Computed values

Q: What does r2SCAN give for a (1 -1 0)-oriented surface of Ba$_{13}$Nb$_{14}$O$_{42}$ (No. 2)?
A: The surface energy is 1.3 J/m2.

Q: What does r2SCAN give for CGa$_3$N$_3$Si (No. 156)?
A: The density is 5.47 g/cm³, the energy above competing phases is 75 meV/atom and the cohesive energy is 4.97 eV/atom.

Task: estimate the r2SCAN result for the (150) surface of HfTi2C (Cmmm).
Answer: work function 3.9 eV

Q: What does r2SCAN give for Au$_2$CaCd$_5$ (No. 71)?
A: The shear modulus is 18 GPa and the Young's modulus is 50 GPa.

Task: estimate the r2SCAN result for ThNiGe3 (P2/m).
Answer: density 8.93 g/cm³, energy above competing phases 26 meV/atom, cohesive energy 5.02 eV/atom and states at Fermi level 0.31 per eV per atom

Q: What does r2SCAN+rVV10 give for a (1 0 1)-oriented surface of Br$_2$FOP (No. 14)?
A: The surface energy is 0.1 J/m2.

Task: estimate the r2SCAN result for B$_2$GaIr$_2$ (No. 65) (spin polarisation off).
Answer: density 13.95 g/cm³, cohesive energy 5.79 eV/atom and states at Fermi level 0.286 per eV per atom

Task: estimate the r2SCAN+U result for K$_2$MnO$_4$ (No. 62).
Answer: volume 16 Å³/atom
In the lab, it shows a volume of 16.65 Å³/atom (diffraction).